1. 14H-SiC (No. 156), -3.6% biaxial strain in the (0001) plane: PET-MAD-S 1.6 (machine-learned potential) volume 9.7 Å³/atom; vs expt.: unstrained SiC (P3m1): volume 10.35 Å³/atom (diffraction)
2. CoFe (No. 65), at 8 GPa: MS2 density of states within about 0.2 eV of the Fermi level 0.529 states/eV per atom, mean Fermi velocity 5.370 10⁵ m/s, spin polarisation near the Fermi level -42.47 %, largest spin moment on one atom 2.582 μB; vs expt.: Fe0.5Co0.5 (alloy) at ambient pressure: ordered moment 2.9 μB (for Fe, neutron diffraction)
3. SbGaAl2N4 (No. 156): revPBE density of states within about 0.2 eV of the Fermi level 0.441 states/eV per atom
4. YSc2Al3N6 (No. 12), +2% biaxial strain in the (001) plane: PBEsol longest distance from Y to its first shell of neighbours 2.318 Å, strain normal to the (001) plane -0.830 %